| formula | space group | theory | magnetic moment [Bohr magnetons per atom] | measured |
|---|---|---|---|---|
| F12LaRb2Zn3 | R-3m | r2SCAN | 0.1 | - |
| CrGe2 | Pnma | r2SCAN | 0.0 | - |
| Nb2RuB2 | Immm | r2SCAN | 0.0 | - |
| Mn4PdS8 | C2/m | r2SCAN | 0.0 | - |
| MnNb3Se8 | P-6m2 | r²SCAN+rVV10 | 0.2 | - |
| LaZrSb | P4/nmm | r²SCAN+rVV10 | 0.2 | - |
| Br2Cu3F6Re | C2/m | r2SCAN | 0.2 | - |
| BiCuF8Na2 | P-1 | r²SCAN+U | 0.0 | - |
| D03 Fe3Ge | - | r2SCAN | 1.8 | saturation moment per atom 1.323 μB (saturation magnetisation) |
| S8Ta5 | P312 | r²SCAN+rVV10 | 0.0 | - |
| EuLiO9P3 | P-1 | r2SCAN | 0.5 | - |
| Cl6InK2Ti | P-1 | r²SCAN+U+rVV10 | 0.1 | - |
| Cl6CrInSc | C2 | r²SCAN+U+rVV10 | 0.4 | - |
| RbCe2S4 | Pnma | r²SCAN+rVV10 | 0.0 | - |
| LiPaS4Ti | Imma | r2SCAN | 0.3 | - |
| Br6Eu4O | P63mc | r²SCAN+rVV10 | 2.5 | - |